First-principles data

ordered Mg$_{0.4}$Zn$_{0.6}$O (Cm, monoclinic) by AM05 (remark: doubtful) => hole effective mass m$_{h}$* harmonically averaged over directions 0.751 m₀
TaK$_{2}$F$_{4}$Cl$_{2}$ (P4/mmm, tetragonal) by MACE-MPA-0 (machine-learned potential) => stiffness matrix element C11 62.88 GPa, stiffness matrix element C12 16.87 GPa, stiffness matrix element C13 11.13 GPa, stiffness matrix element C33 48.31 GPa, stiffness matrix element C44 10.46 GPa
Al (Fm-3m, cubic), at a pressure of 3 GPa by EAM (force field) => V/N 16.0 Å³/atom [lab value: Al (Fm-3m) at ambient pressure: volume = 16.60 Å³/atom (diffraction)]
ordered Ta$_{0.5}$Nb$_{0.5}$Si (R-3m, rhombohedral) by r2SCAN => V/N 16.9 Å³/atom
BiTiScLaO$_{6}$ (Pm, monoclinic) by PBEsol => V/N 14.0 Å³/atom
Zr$_{5}$SiN$_{8}$ (F-43m, cubic) by PET-OMAD-S (machine-learned potential) => wavenumber of the lowest-lying optical phonon at the Brillouin zone centre (negative if imaginary) 69.21 cm-1
CuAl (P-6m2, hexagonal) by LDA (remark: without LO-TO splitting) => maximum zone-center phonon frequency (no LO-TO splitting) 322 cm-1
Na$_{3}$Cl$_{2}$Br (Immm, orthorhombic) by PBE+D3(BJ) => calculated band-gap energy 4.43 eV